At the DFT (r2SCAN) level, CaBa3Te2S3 in P63/mcm shows a magnetic moment of 0.0 μB per atom.
According to DFT (r2SCAN), AcRuGa2 in Cmcm has a formation energy of -0.5 eV per atom.
At the DFT (PBEsol) level, S phase (Al2CuMg) shows a density of 3.64 g/cm³ and a states at Fermi level of 0.27 per eV per atom.
At the DFT (r2SCAN) level, RaZnOS in Cmcm shows a magnetic moment of 0.0 μB per atom.
At the DFT (PBE) level, the barium copper sulfide Ba7Cu4S4 in P-3m1 shows a formation energy of -1.1 eV per atom.
At the hybrid DFT (HSE06) level, GaAlO3 in R-3 shows a theoretical band gap of 6.0 eV. Experimentally, GaAlO3 (alloy, R-3c) has a band gap of 6.45 eV (film, XPS energy-loss onset).
At the DFT (r2SCAN) level, ordered Rb0.5K0.5BiO3 in R3 (gap: HSE06, wavelength: 589, thickness: 500) shows a theoretical Kane energy of the transition across the least direct gap of 0.03 eV.
According to DFT (r2SCAN), α-cesium orthomolybdate in Pnma has a magnetic moment of 0.0 μB per atom.